Computed values

MACE-MPA-0 (machine-learned potential) run on LaGe₂TaO₆ in C2/m finished: K0 = 82 GPa
MACE-MPA-0 (machine-learned potential) run on tungsten molybdenum oxide W₂MoO₉ in Cmmm finished: K0 = 159 GPa
PBE+D3(BJ) run on Al2TeSe in R3m finished: K0 = 28 GPa
LDA run on hexagonal InN finished: K0 = 146 GPa [lab value: bulk modulus = 139 GPa (wurtzite, from measured elastic constants)]
BLYP run on sodium cadmium phosphide NaCdP in P6₃mc finished: K0 = 26 GPa
PBE+D3(BJ) run on SnSSe in P3m1 finished: K0 = 34 GPa
SevenNet-l3i5 (machine-learned potential) run on lithium scandium tantalum sulfide LiScTaS₄ in P2/m finished: K0 = 43 GPa
PBEsol run on nickel nitride Ni₃N₄ in Fd3̄m, lattice fixed to that of Ni₃O₄ finished: K0 = 217 GPa
PET-OMat-S+D3(BJ) (machine-learned potential) run on indium gallium aluminum antimonide In₄GaAlSb₆ in Cm finished: K0 = 45 GPa
PET-OMAD-S+D3(BJ) (machine-learned potential) run on InGaAlP3 in Cm finished: K0 = 80 GPa
SevenNet-l3i5 (machine-learned potential) run on Au-Pd-In compound Au₂PdIn in P3m1 finished: K0 = 95 GPa
MACE-MPA-0 (machine-learned potential) run on cubic TaSrO₃ finished: K0 = 183 GPa
PBE run on Cu₃CdS₂Se₂ in P3m1, P = 8 GPa finished: K0 = 101 GPa
PBE run on KLiS in P63/mmc finished: K0 = 27 GPa
PBEsol run on zinc-blende CdS finished: K0 = 61 GPa [lab value: CdS (P63mc): bulk modulus = 62 GPa]
PBE run on calcium bismuth niobium oxide Ca₂BiNbO₆ in Amm2 finished: K0 = 46 GPa
MACE-MPA-0 (machine-learned potential) run on strontium scandium niobium oxide Sr₂ScNbO₆ in P4/mmm finished: K0 = 147 GPa
PBE+D3 run on copper indium gallium oxide Cu₂InGaO₄ in P3̄m1 finished: K0 = 132 GPa
SevenNet-l3i5 (machine-learned potential) run on La4FeCo3Si4 in I-42m finished: K0 = 44 GPa
PBE+D3(BJ) run on strontium silver arsenide SrAgAs in P6₃/mmc finished: K0 = 54 GPa
PET-OMat-S (machine-learned potential) run on Fe-Co-Pd compound Fe₂CoPd in P4/mmm finished: K0 = 170 GPa
r2SCAN+rVV10 run on L12 Ni₃Ti in Pm3̄m finished: K0 = 218 GPa
MACE-MPA-0 (machine-learned potential) run on TiZr2Ta5Si4 in Cmm2 finished: K0 = 185 GPa
r2SCAN+rVV10 run on Al in Fm3̄m, fcc (A1) input geometry finished: K0 = 94 GPa [lab value: bulk modulus = 72.2 GPa (fcc, 298 K)]
SevenNet-0 (machine-learned potential) run on W₃Nb₃C₂N₄ in Cm finished: K0 = 213 GPa
SevenNet-l3i5 (machine-learned potential) run on Sr2NbSnO6 in P4/mmm finished: K0 = 148 GPa
SevenNet-l3i5 (machine-learned potential) run on iron cobalt boride FeCoB₂ in I4̄m2 finished: K0 = 225 GPa
r2SCAN run on ordered GaP₀.₅As₀.₅ in P3m1 finished: K0 = 80 GPa
SevenNet-0 (machine-learned potential) run on lutetium niobium vanadium oxide Lu₂NbVO₈ in I4̄ finished: K0 = 144 GPa
PBEsol run on vanadium tantalum carbide VTaC₂ in P4/mmm finished: K0 = 328 GPa
PBEsol run on Cd₂Sb₂O₇ in Fd3̄m finished: K0 = 169 GPa
PBEsol run on titanium nitride TiN in Fm3̄m, lattice fixed to that of HfN finished: K0 = 111 GPa [lab value: unstrained TiN (Fm-3m): bulk modulus = 292 GPa]